monoclinic CsLa4Ni9ZnGe10 (No. 9) / r²SCAN / density 7.12 g cm⁻³ / formation energy with respect to competing phases 28 meV atom⁻¹ / cohesion energy 4.53 eV atom⁻¹ / density of states at the Fermi level 0.41 per eV per atom
monoclinic Y2Ge3Te6 (No. 12) / r²SCAN+rVV10 / E_f -0.72 eV atom⁻¹
orthorhombic Ga2AlN3 (No. 36) / HSE06 / calculated Eg 4.06 eV; vs experiment: Ga2AlN3 (alloy, P63mc): band gap 4.09 eV (film, photoluminescence peak)
triclinic PbZn4SnO4 (No. 1) / r²SCAN+rVV10 / E_f -1.23 eV atom⁻¹
hexagonal NaGeP(0001) surface (No. 186) / r²SCAN+rVV10 / E_surf 0.65 J m-2
rhombohedral Rb2MgZn2Si2H12 (No. 166) / HSE06 / calculated smallest direct band-gap energy Eg,dir 3.88 eV
MgHgZn2Te4 (I-4) / r²SCAN+rVV10 / shear modulus of elasticity 18 GPa / Young's modulus (Y) 48 GPa
triclinic Ca7Mn8AsTe8O48 (No. 1) / r²SCAN+U (remark: the magnetic order is undecided) / maximum local moment m_max 3.31 Bohr magnetons / magnetic polarization J 0.01 T / ferromagnetic stabilization energy relative to the lowest competing magnetic order -1.5 meV per magnetic atom
triclinic ordered YGa1.5Al1.5B4O12 (No. 1) / r²SCAN / energy of the self-trapped hole level above the valence band maximum 2.38 eV / self-trapped hole (STH) binding energy 0.96 eV
rhombohedral La2Ni2S (No. 166) / PBEsol / total magnetic moment per atom 0.00 μB per atom
monoclinic Li2BeSiSe4 (No. 7) / r²SCAN / E_f -1.00 eV atom⁻¹
rhombohedral La5Cu3GaSi4BrF (No. 160) / r²SCAN+rVV10 / density 5.80 g cm⁻³ / formation energy with respect to competing phases 32 meV atom⁻¹ / cohesion energy 5.07 eV atom⁻¹ / density of states at the Fermi level 0.47 per eV per atom
monoclinic Zr12Sn2TcSiO32 (No. 5) / r²SCAN / incompressibility 188 GPa
Y3Hf2N5 (P63/mmc) / r²SCAN / incompressibility 203 GPa
rhombohedral InPaO3(10-11) surface (No. 160) / r²SCAN+rVV10 (remark: may be polar) / E_surf 1.04 J m-2
NaLi11Cu5AgSn6 (P3m1) / r²SCAN / E_f -0.30 eV atom⁻¹
TaIrSi (F-43m) / r²SCANh / E_f -0.93 eV atom⁻¹
tetragonal Li2Sr2IF5 (No. 129) / r²SCAN / incompressibility 28 GPa
monoclinic CsHf8Nb8Si16Sb9Te7 (No. 8) / r²SCAN+rVV10 / total magnetic moment per atom 0.00 μB per atom
tetragonal sodium tantalum oxide (No. 127) / HSE06 / calculated Eg 3.81 eV; vs experiment: NaTaO3 (phase not stated): band gap 4.0 eV (powder, NiO-loaded photocatalyst)
monoclinic Ba6SnO2(001) surface (No. 12) / r²SCAN / r2SCAN energy change on adsorption of NH3 without dissociation -0.56 eV
tetragonal BaSr2BiI3 (No. 123), interstitial H atom / r²SCAN, against HSE06's band edges / EC − ED 1.07 eV / EA − EV 0.32 eV / depth of the defect's deepest level from the nearer band edge 0.32 eV / formation energy of H_i⁺ at the VBM 1.19 eV
monoclinic lithium metastannate (Li2SnO3) (No. 12) / r²SCAN / E_f -2.06 eV atom⁻¹
trigonal CaW4Ru45Os6 (No. 156) / r²SCAN / cell volume per atom 13.8 Å3/atom